Computed values

compound  symmetry  system  method  remark  magnetization M [μB per atom]  experimental value
rhombohedral CaNd$_2$FeO$_6$  R$\bar{3}$, #148  -  PBEsol  -  0.78  -
orthorhombic FeCoPdNi  Pmmm, #47  -  vdW-DF-cx  -  1.38  Fe0.25Co0.25Ni0.25Pd0.25 (alloy, Fm-3m): saturation moment per atom 1.478 μB (magnetization isotherm at 50 K)
In2NiF4  I4/mmm  -  PBEsol  not the ground state  0.29  -
rhombohedral BiMn$_2$ScO$_6$  R3, #146  -2.4% isotropic strain within the (0001) plane  LDA+U  -  0.80  -
MoReTe4  P-6m2  -  PBEsol  -  0.07  -
hexagonal WReSe$_4$  P$\bar{6}$m2, #187  -  r²SCAN  -  0.17  -
tetragonal Fe$_6$GeSi  P4/mmm, #123  -  PBE  -  1.58  -
rhombohedral Y$_2$CoNi$_5$  R3m, #160  -  PBE  -  0.21  -
monoclinic CsCrF$_3$  C2/m, #12  -  PBE  -  0.80  -
monoclinic Mn$_5$SbFe$_2$O$_{12}$  Cm, #8  -  r²SCAN  -  0.30  -
orthorhombic Ba$_2$CuMn$_2$As$_4$  Ibam, #72  -  PBE  -  0.00  -
trigonal Na$_{14}$Co$_2$O$_9$  P$\bar{3}$, #147  -  PBE+U  -  0.24  -
hexagonal PdFe  P$\bar{6}$m2, #187  -  LAK  -  1.66  Fe0.5Pd0.5 (alloy, Fm-3m): saturation moment per atom 1.586 μB
tetragonal Ca$_2$NiWO$_6$  I4/m, #87  using the Sr$_2$NiWO$_6$ cell parameters  r²SCAN  -  0.20  -
monoclinic NbTi$_3$O$_8$  C2/m, #12  biaxially strained by +1.5% in the (001) plane, cell otherwise fixed  PBE  -  0.06  -
AuMnC2O6  R-3  at 20 GPa  r²SCAN  -  0.40  -